Simulation summary

PBEsol run on Nb1 S2 Se2 W1, atomically thin sheet (remark: doubtful) finished: E_vac − EF = 5.78 eV
optB88-vdW run on CoTiF6 [Fm-3m] (remark: not the ground state) finished: electronic DOS in a window of about ±0.4 eV centered on the Fermi energy = 0.490 states/eV per atom, spin polarization near the Fermi level = -100 %, highest spin moment of any atom = 2.702 μB
PBE run on Te5Se [P2] finished: min. internuclear distance = 2.675 Å
SCAN run on C15 Mg₂La [Fd-3m, no. 227], Ag on the Mg site, substitution level 1/16 finished: electronic DOS in a window of about ±0.4 eV centered on the Fermi energy = 0.881 states/eV per atom
PET-OMat-S (machine-learned potential) run on monoclinic C3 N3 Nb4 V2 [C2/m, no. 12] finished: GH = 139.4 GPa, aggregate Young's modulus Y (VRH) = 356.6 GPa
PBE+D3(BJ) run on monoclinic Mo1 S4 Se2 W2 [Cm, no. 8], atomically thin sheet, layer count 1 finished: cleavage energy = 0.56 J/m2
PBE run on PtCuAl3 [P3m1], neutral Pt vacancy, 30-atom cell finished: electronic DOS in a window of about ±0.4 eV centered on the Fermi energy = 0.227 states/eV per atom
PBE+D3(BJ) run on Ga6 S1 Se2 Te3, atomically thin sheet (remark: doubtful) finished: E_vac − E_VBM = 5.35 eV
HSE06@PBE run on rhombohedral Hf2 S6 Zr1 [R-3, no. 148], neutral Hf-on-Zr antisite defect, cell size N_atoms = 36 finished: calculated largest Eg near the Fermi energy = 1.734 eV, calculated E_gap (HOMO-LUMO) = 1.734 eV
PBE run on thiospinel CuTi₂S₄ [Fd-3m, no. 227] finished: a = 10.02 Å [measured: a = 9.994 Å (spinel)]
rev-vdW-DF2 run on trigonal Pt1 S1 Se1 [P3m1, no. 156], neutral S-on-Se antisite defect (site 2 of 3), cell size N_atoms = 36 finished: electronic DOS in a window of about ±0.4 eV centered on the Fermi energy = 0.213 states/eV per atom
PET-MAD-S 1.6 (machine-learned potential) run on rhombohedral Bi2 Ge1 Te4 [R-3m, no. 166], neutral Ge-on-Te antisite defect (3-fold site), 28-atom simulation cell, with respect to the elemental phases (remark: doubtful: it includes the strain energy of another functional's geometry) finished: formation enthalpy = 1.54 eV
PBEsol run on monoclinic Pd1 Pt1 Te4 [P2₁/c, no. 14], neutral missing Pd atom, cell size N_atoms = 24 finished: mean radial displacement of the defect's first coordination shell (positive outward) = -0.048 Å, largest displacement of a host atom = 0.088 Å
PBEsol run on orthorhombic O8 Pb1 Sn3 [Cmmm, no. 65], neutral missing O atom (site 2 of 3), cell size N_atoms = 24 finished: mean radial displacement of the defect's first coordination shell (positive outward) = -0.122 Å, largest displacement of a host atom = 0.712 Å
HSE06@PBE run on hexagonal diamond Si [P63/mmc], (10-10) surface, 9.9 Å film, hydrogen-capped finished: calculated bandgap = 1.41 eV [measured: bulk Si (4-layer polytype, P63/mmc): band gap 1.2 eV (optical transmission)]
PBEsol run on monoclinic ordered In₀.₂₅Ga₀.₂₅Al₀.₅N [Cm, no. 8], neutral missing Al atom (site 4 of 4), cell size N_atoms = 32 finished: mean radial displacement of the defect's first coordination shell (positive outward) = 0.300 Å, largest displacement of a host atom = 0.332 Å